{"formula": "C", "case": "N substituting for C in a sheet, 1 in 32", "xc": "DFT (PBEsol)", "a-axis length [angstrom]": 2.454, "geometric thickness (center to center of the outermost atoms) [angstrom]": 0.000, "mean distance between the dopant and its 3 nearest neighbours [angstrom]": 1.406, "relative change in area per atom [%]": -0.411}
{"formula": "(0 1 0)-oriented Ga2AlN3 surface", "sg": "No. 71", "case": "thickness t = 8.3 Å", "xc": "LAK", "ionization potential [eV]": 4.67}
{"formula": "Ni2PAs", "sg": "No. 187", "xc": "DFT (PBEsol)", "a-axis length [angstrom]": 3.497, "c-axis lattice parameter [angstrom]": 4.913, "crystallographic density Dx [g/cc]": 7.127, "mean NN distance [angstrom]": 2.352, "separation of the closest pair of atoms [angstrom]": 2.341}
{"formula": "YInB2N4", "sg": "Cm", "case": "(010) surface, 7.2 Å film", "xc": "r2SCAN meta-GGA", "electron affinity (EA) [eV]": 2.85}
{"formula": "calcium hexaboride (CaB6)", "sg": "No. 221", "case": "(1 1 0) face, thickness t = 8.8 Å", "xc": "DFT-LDA", "remark": "doubtful: it includes the strain energy of another functional's geometry", "surface energy σ [J/m2]": 3.23}
{"formula": "(0 1 0)-oriented NaAgCo2O4 surface", "sg": "No. 12", "case": "thickness t = 5.7 Å", "xc": "HSE06 hybrid DFT", "remark": "doubtful: the step to a band edge, which was taken from another method's bands, may not hold here", "calculated bandgap [eV]": 2.54}
{"formula": "M-yttrium tantalate", "experiment": "YTaO4 (P2/c): volume 12.25 Å³/atom (diffraction)", "xc": "SevenNet-l3i5+D3(BJ) (machine-learned potential)", "mean atomic volume [Å3/atom]": 12.4}
{"formula": "CeLaAl2Si2", "sg": "Imm2", "case": "(010) surface, 8.5 Å film", "xc": "DFT (PBE)", "surface energy σ [J/m2]": 1.21}
{"formula": "GaScSb2SeTe5", "sg": "No. 6", "xc": "DFT (PBE)", "conduction-band effective mass [m_0]": 0.41}
{"formula": "IGZO (InGaZnO4)", "sg": "No. 74", "experiment": "InGaZnO4 (phase not stated): band gap 3.4 eV", "xc": "PBE0", "calculated bandgap [eV]": 4.05}
{"formula": "SnSi4C5", "sg": "P3m1", "case": "Bi substituting for Sn, 1 in 4", "xc": "r2SCAN meta-GGA", "total spin magnetic moment of the cell [μ_B]": 1, "largest atomic spin magnetic moment [μ_B]": 0.292}
{"formula": "WMoTe4", "sg": "P-6m2", "xc": "rVV10", "a-axis length [angstrom]": 3.597, "c-axis lattice parameter [angstrom]": 14.24}
{"formula": "periclase (magnesia)", "case": "(0 0 1) face, thickness t = 12.5 Å", "experiment": "MgO (Fm-3m): ionisation energy 9.1 eV (UPS)", "xc": "DFT-LDA", "ionization potential [eV]": 5.50}
{"formula": "orthorhombic MgGeN2", "sg": "Pna21", "case": "neutral N vacancy (site 2 of 2), 32-atom cell, from the pure elements", "xc": "r2SCAN+D3(BJ)-ATM", "remark": "doubtful: it includes the strain energy of another functional's geometry", "formation energy [eV]": 3.62}
{"formula": "(11-20)-oriented W2CSi surface", "sg": "No. 187", "case": "thickness t = 10.4 Å", "xc": "DFT (PBE)", "electronic density of states near the Fermi level (within about 0.2 eV) [states/eV per atom]": 0.460}
{"formula": "cadmium indate (CdIn2O4)", "sg": "No. 141", "case": "N replacing O (NO), 1-in-16 replacement", "xc": "DFT (PBEsol)", "a-axis length [angstrom]": 6.511, "c-axis lattice parameter [angstrom]": 9.237, "mean distance between the dopant and its 4 nearest neighbours [angstrom]": 2.187, "relative change in volume per atom [%]": 0.318}
{"formula": "SnSi3Ge4", "sg": "P-43m", "xc": "r2SCAN meta-GGA", "a-axis length [angstrom]": 5.685}
{"formula": "Ru2Ir", "case": "thin (0001)-oriented layer, slab thickness ca. 13 Å, Miller indices {111} in the underlying cubic lattice, Fe substitution at the outermost Ru positions", "xc": "RPBE", "magnetic moment [μB/atom]": 0.95}
{"formula": "potassium tetrachloroaurate(III) (KAuCl4)", "sg": "No. 14", "case": "neutral Au interstitial (Au(i)), supercell size: 24 atoms", "xc": "MS2", "remark": "doubtful", "total spin magnetic moment of the cell [μ_B]": 1, "largest atomic spin magnetic moment [μ_B]": 0.424}
{"formula": "rhombohedral Sb2Se3", "sg": "R-3m", "case": "sheet, 1 layer", "experiment": "Sb2Se3 (orthorhombic, Pbnm setting, Pnma): ionisation energy 5.13 eV ((100) face, XPS valence band edge and secondary electron cut-off)", "xc": "rev-vdW-DF2", "ionization potential [eV]": 5.60}
{"formula": "silver copper sulfide (AgCuS)", "sg": "No. 63", "experiment": "AgCuS (room-temperature orthorhombic (beta), Cmc21): band gap 1.25 eV (powder, 300 K, diffuse reflectance)", "xc": "DFT (PBE)", "calculated bandgap [eV]": 0.62}
{"formula": "HfZrN2", "sg": "No. 166", "xc": "r2SCAN+rVV10", "electronic density of states near the Fermi level (within about 0.4 eV) [states/eV per atom]": 0.306}
{"formula": "VW", "sg": "No. 65", "xc": "DFT-LDA", "remark": "doubtful: it includes the strain energy of another functional's geometry", "heat of formation [eV atom⁻¹]": -0.07}
{"formula": "(1 0 0)-oriented CaMnCoP2 surface", "sg": "No. 119", "case": "thickness t = 3.8 Å", "xc": "PW91", "remark": "doubtful", "electronic density of states near the Fermi level (within about 0.2 eV) [states/eV per atom]": 1.198}